Calculated properties

Crystal, Space group, Case, observed, Theory, Result
Ac2O3, P-3m1, -, -, DFT (r2SCAN), ΔEf -3.60 eV atom⁻¹
MoCoSrN3, "P2_1, No. 4", -, -, r2SCAN+rVV10, net spin moment 0.00 μB/atom
β-CoSO4, -, -, volume = 11.45 Å³/atom (diffraction), r2SCANh, average volume per atom 11.3 Å3/atom
As2TeSe2(010), "P2_1/c, No. 14", -, -, r2SCAN+D4, E_vac − E_VBM 5.27 eV
Ni3CoCr4V8, "Cmmm, No. 65", -, -, DFT (r2SCAN), ΔEf -0.08 eV atom⁻¹
AgHoO2, "R-3m, No. 166", -, -, DFT (r2SCAN), ΔEf -2.52 eV atom⁻¹
CuZrS2, P3m1, -, -, DFT (r2SCAN), net spin moment 0.00 μB/atom
InBe2Si2N5, "Pna2_1, No. 33", -, -, DFT (r2SCAN), net spin moment 0.00 μB/atom
Pt2FeRe, "I4/mmm, No. 139", -, -, DFT (r2SCAN), B0 272 GPa
OsScO4, "P2_12_12, No. 18", -, -, hybrid DFT (HSE06), calculated smallest direct gap 1.77 eV
CoInTeO5, P21/c, -, -, r2SCAN+U+rVV10, ΔEf -1.46 eV atom⁻¹
MoY, "P4/nmm, No. 129", -, -, DFT (r2SCAN), calculated density 6.69 g/cm³; signed distance to the hull of all other phases (positive above) 127 meV atom⁻¹; cohesive energy of the solid 4.75 eV atom⁻¹; DOS at EF 1.03 per eV per atom
VLiTe2, "C2/m, No. 12", "double counting: fixed, bands: pbesol, kelvin: 600", -, "PBEsol+DMFT at 600 K with a fixed double counting, paramagnetic", DMFT-calculated electronic gap of the paramagnet 0.0 eV; largest screened local moment along one axis from paramagnetic DMFT 2.38 μ_B; maximum instantaneous local moment along a single axis (DMFT) 2.74 μ_B
CuRuO3, Im-3, -, -, r2SCAN+U, net spin moment 0.30 μB/atom
PtRhCoFe6(0001), "P-3m1, No. 164", -, -, DFT (r2SCAN), electron work function 3.82 eV
Mo2La2O9(010), "P1, No. 1", -, -, DFT (r2SCAN), surface energy 0.47 J/m²